With PBEsol, we obtain for GaAlN2 (P3m1) (P3m1 order with 33% unlike pairs) a volume of 10.9 Å³/atom.

Calculations on HfSi₂GeO₈ (Cm, No. 8) with SevenNet-0 (machine-learned potential) yield a volume of 10.9 Å³/atom.

Calculations on Pb₂SnTiO₆ (P4/mmm, No. 123) (at 3 GPa) with PBEsol yield a lattice constant a of 3.988 Å, a lattice constant c of 7.925 Å, a density of 8.920 g/cm³, a mean distance to the nearest neighbour of 2.121 Å and a mean distance from the Sn site to its 6 nearest neighbours of 2.014 Å.

With r2SCAN, we obtain for WMo2 (P-3m1) a density of states within about 0.2 eV of the Fermi level of 0.498 states/eV per atom and a mean Fermi velocity of 8.088 10⁵ m/s.

Calculations on GeSi3O8 (Immm) with PBEsol yield a lattice constant a of 5.472 Å, a lattice constant b of 5.990 Å, a lattice constant c of 6.038 Å, a density of 4.780 g/cm³ and a mean distance to the nearest neighbour of 1.781 Å.

Calculations on GaSbAs₂ (R3m, No. 160) with PBE yield a density of states within about 0.2 eV of the Fermi level of 0.209 states/eV per atom and a mean Fermi velocity of 7.017 10⁵ m/s.

With PET-MAD-S 1.6 (machine-learned potential), we obtain for InGaNAs (Cm, No. 8) (remark: without LO-TO splitting) a highest zone-center phonon frequency of 574 cm-1.

With PBE+D3(BJ), we obtain for Ge₅Si₂C₃ (R3m, No. 160) (+3.6% shear strain between [0001] and [11-20]) a density of states within about 0.2 eV of the Fermi level of 0.172 states/eV per atom.

With PBEsol, we obtain for SbGaAlP₃ (Imm2, No. 44) a density of 3.730 g/cm³, a mean distance to the nearest neighbour of 2.420 Å, a lattice constant a of 3.906 Å, a lattice constant b of 3.918 Å, a lattice constant c of 18.11 Å and a mean distance from the Sb site to its 4 nearest neighbours of 2.700 Å.

With WC, we obtain for Sr₂ZrSnO₆ (Pmm2, No. 25) (remark: doubtful) a hole mass (harmonic mean over directions) of 1.361 m_e.

Calculations on A-Gd₂O₃ with PBEsol yield a largest spin moment on one atom of 6.778 μB.

Calculations on InAl₂GaN₃Sb (P1, No. 1) with SevenNet-l3i5 (machine-learned potential) (remark: without LO-TO splitting) yield a highest zone-center phonon frequency of 692 cm-1.

With r²SCAN+rVV10, we obtain for hexagonal GeSb₄Te₇ a calculated smallest direct gap of 0.350 eV.

With GLLB-SC, we obtain for ordered MoSe₁.₅Te₀.₅ (P3m1, No. 156) (-1% biaxial strain in the (0001) plane) a calculated band gap of 0.98 eV. In the lab, MoSe1.5Te0.5 (alloy, P63/mmc) shows an optical gap of 1.42 eV (1 layer, photoluminescence peak).

Calculations on IrPtGa₆ (P-6m2, No. 187) (at 4 GPa) with LDA yield a density of states within about 0.2 eV of the Fermi level of 0.351 states/eV per atom.

With PET-OMAD-S (machine-learned potential), we obtain for PdTe₂ (P-3m1, No. 164) a volume of 23.8 Å³/atom. Measurements on PdTe2 (P-3m1) find a volume of 23.90 Å³/atom (113 K, diffraction).

With r2SCAN, we obtain for TaNb₃Si₂C₆ (P3m1, No. 156) a volume of 12.9 Å³/atom.

Calculations on ordered Zn₀.₅Hg₀.₅Te (P3m1, No. 156) with PBEsol yield a calculated band gap of 0.00 eV.

With r2SCAN, we obtain for sperrylite (PtAs₂) a calculated band gap of 0.42 eV. Measurements on PtAs2 (Pa-3) find a band gap of 0.5 eV.

With PBE, we obtain for Lu4Ni13B4 (Cmmm) a largest spin moment on one atom of 0.000 μB.

With PET-OMat-S (machine-learned potential), we obtain for FeCoPdMn (Pmmm, No. 47) a volume of 13.4 Å³/atom.

With r²SCAN+D3(BJ), we obtain for PbZrBr6 (P312) (remark: without LO-TO splitting) a highest zone-center phonon frequency of 215 cm-1.

With PBE, we obtain for In₂Te₃ (Imm2, No. 44) a lattice constant a of 4.465 Å, a lattice constant b of 13.41 Å, a lattice constant c of 6.387 Å, a density of 5.318 g/cm³, a mean distance to the nearest neighbour of 2.808 Å and a shortest distance from Te to its first shell of neighbours of 2.768 Å. As measured, In2Te3 (F-43m) has a density of 5.8 g/cm³.

Calculations on Si₃GeSn₂ (I-4m2, No. 119) (at 3 GPa) with GW (G0W0@PBE) yield a calculated band gap of 0.77 eV.

Calculations on Ga₂AlSbAs₂ (Cm, No. 8) (+2% biaxial strain in the (001) plane) with r2SCAN yield a calculated band gap of 0.87 eV.

With PBEsol, we obtain for L12 Fe₃Pt (+2% uniaxial strain along [001]) a density of 12.15 g/cm³, a mean distance to the nearest neighbour of 2.574 Å, a shortest distance from Pt to its first shell of neighbours of 2.574 Å, a longest distance from Pt to its first shell of neighbours of 2.609 Å and a mean transverse strain of -0.727 %.

Calculations on ordered Zr₀.₅Ti₀.₅S₂ (P-3m1, No. 164) (+2.4% biaxial strain in the (0001) plane) with PBE+D3(BJ) yield a volume of 20.7 Å³/atom.

With PET-MAD-S 1.6 (machine-learned potential), we obtain for Rb₂YTe₂F (Cmmm, No. 65) (remark: without LO-TO splitting) a highest zone-center phonon frequency of 192 cm-1.

Calculations on LaScGa₂O₆ (P4/mmm, No. 123) (on the lattice of LaYGa2O6) with PBE yield a calculated band gap of 1.78 eV.

Calculations on MgCdSn₂O₆ (R3, No. 146) with vdW-DF (remark: doubtful: it includes the strain energy of another functional's geometry) yield a formation energy of -1.78 eV/atom.

With HSE06@PBE, we obtain for Cd5ZnSSe5 (Pm) (+2.4% uniaxial strain along [010]) a calculated band gap of 1.29 eV.

With PBEsol, we obtain for SnGeSi₂O₈ (Pm, No. 6) (+0.75% biaxial strain in the (001) plane) a lattice constant a of 4.394 Å, a lattice constant b of 2.888 Å, a lattice constant c of 8.820 Å, a density of 5.570 g/cm³, a mean distance to the nearest neighbour of 1.836 Å and a shortest distance from Si to its first shell of neighbours of 1.777 Å.